DFT results

Compound, Symmetry, Theory, Result, experiment
Sr3Ca5Te8, R-3m, r2SCAN+rVV10 and r2SCAN, strongest infrared line 159 cm-1; strongest infrared line's intensity 1049 km/mol; total infrared intensity 3613 km/mol; highest polar longitudinal frequency 219 cm-1, -
K3NaCr2O8, P-3m1, r2SCAN, volume 15.6 Å³/atom, volume = 15.97 Å³/atom (diffraction)
CsPrMo2O8, Pccm, r2SCAN, strongest infrared line 770 cm-1; strongest infrared line's intensity 2362 km/mol; total infrared intensity 8419 km/mol; highest polar longitudinal frequency 966 cm-1, -
gamma-InSe, R3m, r2SCAN+rVV10, percent change of axes for 1 percent of volume (a) 0.18; percent change of axes for 1 percent of volume (c) 0.63, -